First-principles data

[LDA] tetragonal Ca₄AgZn (P4/mmm): ΔEf = -0.19 eV atom⁻¹
[WC] rhombohedral SrZnO₂ (R-3m), P = 3 GPa: calculated energy band gap = 2.41 eV [experiment: SrZnO2 (Pnma): band gap 3.95 eV (nanostructure, optical absorption edge)]
[HSE06+D3(BJ)] CdI2-type SnSe₂, uniaxial strain ∥ [11-20]: +1.5%: volume per atom = 24.9 Å³/atom [experiment: unstrained SnSe2 (P-3m1): volume 25.64 Å³/atom (diffraction)]
[LDA] Li2Ca2PAs (P-6m2): bulk modulus B = 55 GPa
[DD-r2SCANH] hexagonal Gd₂O₃, shear strain of +1.12% between the [1-100] and [0001] directions: max. atomic spin moment ms = 6.936 Bohr magnetons
[HSE12] orthorhombic Ba₂Au₃Ga (Pmm2) (remark: without LO-TO splitting): highest optical phonon frequency at Γ = 171 cm⁻¹
[PBEsol] trigonal Cd₂Zn₄SeTe₅ (P3m1): bulk modulus B = 48 GPa
[r2SCAN+rVV10] orthorhombic SiS₂ (Ibam): volume per atom = 24.2 Å³/atom [experiment: volume 24.96 Å³/atom (diffraction)]
[DSH] monoclinic Au₂ZnSiSe₂S₂ (C2): calculated energy band gap = 1.92 eV
[MS1] NaBr (P42/mnm): ΔEf = -1.67 eV atom⁻¹ [experiment: NaBr (Fm-3m): formation enthalpy -359.9 kJ/mol (298 K, thermochemical tables)]
[PBEsol] tetragonal NbGeAs (P4/nmm): ρ0λ along c = 38.02 10⁻¹⁶ Ω m²
[r2SCAN] tetragonal Rb₃CdH₅ (I4/mcm): calculated energy band gap = 3.58 eV
[PET-MAD-S 1.6 (machine-learned potential)] monoclinic PbSi₂ (P2/m): volume per atom = 26.2 Å³/atom
[r2SCAN+SOC] CsRb2Ir3S6 (Cm) (remark: doubtful: it includes the strain energy of another functional's geometry): alloy formation enthalpy from the R3m parent compounds CsIrS₂ and RbIrS₂ = 3.697 meV/atom
[PBEsol] AgCuHgGeSe4 (I-4), +1% biaxial strain in the (100) plane: lowest optical-branch frequency at the BZ center (negative for an imaginary mode) = 26.00 cm⁻¹
[optB86b-vdW] Ge3SiO8 (R-3): calculated smallest direct gap = 1.884 eV
[PBEsol] tetragonal SrPbSe₂ (P4/mmm): volume per atom = 29.0 Å³/atom
[HSE06] NiSnO3 (R-3), -2.25% uniaxial strain along [11-20], other dimensions held: lowest optical-branch frequency at the BZ center (negative for an imaginary mode) = 152.7 cm⁻¹
[PET-OMAD-S (machine-learned potential)] orthorhombic Pt₅Pb (Cmmm), at the lattice parameters of Pt₅Ga: lowest optical-branch frequency at the BZ center (negative for an imaginary mode) = 104.6 cm⁻¹
[PBEsol] orthorhombic Bi₂OS₂ (Ibam), shear strain of +1.5% between the [100] and [001] directions (remark: without LO-TO splitting): highest optical phonon frequency at Γ = 441 cm⁻¹
[r2SCAN] trigonal LaIrBiO₆ (P312): total magnetic moment per atom = 0.11 μB per atom
[r2SCAN+rVV10] hexagonal YTeH (P-6m2): calculated energy band gap = 1.90 eV
[HSE06] rhombohedral MgZn₄S₂Se₃ (R3m): calculated smallest direct gap = 2.558 eV
[PBEsol] BaCu2Al (C2/m) (remark: doubtful: the k-mesh, or the interpolation on it, may be too coarse): electronic density of states near the Fermi level (within about 0.4 eV) = 0.602 states/eV per atom
[PET-OMat-S (machine-learned potential)] orthorhombic Sr₃HfTi₂Pt₆ (Cmmm): volume per atom = 20.8 Å³/atom
[PBEsol] monoclinic MgPbCdZnTe₄ (P2/m): volume per atom = 27.5 Å³/atom
[LDA] body-centered cubic Nb, -2% biaxial strain parallel to (001): electronic density of states near the Fermi level (within about 0.2 eV) = 1.471 states/eV per atom, mean Fermi speed = 5.720 10⁵ m/s, E(ε) − E(0) = 12.45 meV/atom, average of the two in-plane principal stresses (tension taken as positive) = -5.939 GPa
[GFN1-xTB (tight binding)] hexagonal-diamond Ge, uniaxial strain ∥ [1-100]: -2%: lowest optical-branch frequency at the BZ center (negative for an imaginary mode) = 47.98 cm⁻¹
[r2SCAN+D3(BJ)] HfSn2Se6 (R-3): volume per atom = 26.4 Å³/atom
[PBEsol] TiNbRu4Al2 (P4/mmm): volume per atom = 14.0 Å³/atom
[MACE-MPA-0 (machine-learned potential)] tetragonal Ta₆WPt (I4/mmm): ΔEf = -0.19 eV atom⁻¹
[TPSS] tetragonal Co₂Pt₂CuAl (P4mm): total magnetic moment per atom = 0.56 μB per atom